r²SCAN, at 300 K with vibrations gives double perovskite Ca3TeO6 a vibrationally corrected r²SCAN volume at 300 K of 13.14 A^3/atom.
r²SCAN, at 300 K with vibrations predicts that tetragonal Ni8Si (space group I4/mmm) has a vibrationally corrected r²SCAN volume at 300 K of 10.58 A^3/atom.
r²SCAN, at 300 K with vibrations gives orthorhombic Rh5ThAs2 (space group Immm) a vibrationally corrected r²SCAN volume at 300 K of 16.71 A^3/atom.
r²SCAN, at 300 K with vibrations predicts that tetragonal Zn3Rh4Ge (space group P4/mmm) has a vibrationally corrected r²SCAN volume at 300 K of 13.46 A^3/atom.
r²SCAN, at 300 K with vibrations gives Y2ReC2 (space group Pnma) a vibrationally corrected r²SCAN volume at 300 K of 16.77 A^3/atom.
r²SCAN, at 300 K with vibrations predicts that orthorhombic In4AsP3 (space group Amm2) has a vibrationally corrected r²SCAN volume at 300 K of 26.58 A^3/atom.
r²SCAN, at 300 K with vibrations gives tetragonal Pd6MnNb (space group P4/mmm) a vibrationally corrected r²SCAN volume at 300 K of 15.33 A^3/atom.
r²SCAN, at 300 K with vibrations gives tetragonal Sc3S4 (space group I4/mmm) a vibrationally corrected r²SCAN volume at 300 K of 19.92 A^3/atom.
r²SCAN, at 300 K with vibrations gives monoclinic Ti4ScSe8 (space group C2) a vibrationally corrected r²SCAN volume at 300 K of 22.40 A^3/atom.
r²SCAN, at 300 K with vibrations predicts that cubic Co (space group Fm-3m) has a vibrationally corrected r²SCAN volume at 300 K of 10.94 A^3/atom. Experiment gives it a volume of 11.13 Å³/atom (diffraction).
r²SCAN, at 300 K with vibrations predicts that rhombohedral Zr5Hf3N8 (space group R-3m) has a vibrationally corrected r²SCAN volume at 300 K of 12.00 A^3/atom.
r²SCAN+rVV10, at 300 K with vibrations predicts that anti-Th3P4-type Bi3Pr4 has a vibrationally corrected r²SCAN volume at 300 K of 33.16 A^3/atom.
r²SCAN, at 300 K with vibrations predicts that hexagonal AlSc2 (space group P6_3/mmc) has a vibrationally corrected r²SCAN volume at 300 K of 21.52 A^3/atom.
r²SCAN, at 300 K with vibrations gives tetragonal Zn2GeSiP4 (space group I-4) a vibrationally corrected r²SCAN volume at 300 K of 19.55 A^3/atom.
r²SCAN+rVV10, at 300 K with vibrations predicts that Na2PtS2 (space group Cmc21) has a vibrationally corrected r²SCAN volume at 300 K of 20.04 A^3/atom.
r²SCAN, at 300 K with vibrations predicts that zinc-blende ZnS has a vibrationally corrected r²SCAN volume at 300 K of 19.74 A^3/atom. In the lab, it shows a volume of 20.51 Å³/atom (diffraction).
r²SCAN, at 300 K with vibrations gives spinel Cu2GeO4 a vibrationally corrected r²SCAN volume at 300 K of 10.92 A^3/atom.
r²SCAN, at 300 K with vibrations predicts that L12 Al3Y has a vibrationally corrected r²SCAN volume at 300 K of 19.39 A^3/atom.
r²SCAN, at 300 K with vibrations predicts that CuAu-ordered InCuS2 (space group P-4m2) has a vibrationally corrected r²SCAN volume at 300 K of 21.43 A^3/atom. In the lab, InCuS2 (I-42d) shows a volume of 21.20 Å³/atom (diffraction).
r²SCAN+rVV10, at 300 K with vibrations predicts that monoclinic Zn2MgTe3 (space group Cc) has a vibrationally corrected r²SCAN volume at 300 K of 30.04 A^3/atom.
r²SCAN, at 300 K with vibrations gives tetragonal TlIr2Sm5 (space group I4/mcm) a vibrationally corrected r²SCAN volume at 300 K of 27.28 A^3/atom.
r²SCAN, at 300 K with vibrations gives HfSnO4 (space group Cmmm) a vibrationally corrected r²SCAN volume at 300 K of 12.44 A^3/atom.
r²SCAN, at 300 K with vibrations predicts that rhombohedral NiCoSi4 (space group R-3m) has a vibrationally corrected r²SCAN volume at 300 K of 12.78 A^3/atom.
r²SCAN, at 300 K with vibrations predicts that KAlTe2 (space group I4/mcm) has a vibrationally corrected r²SCAN volume at 300 K of 33.58 A^3/atom.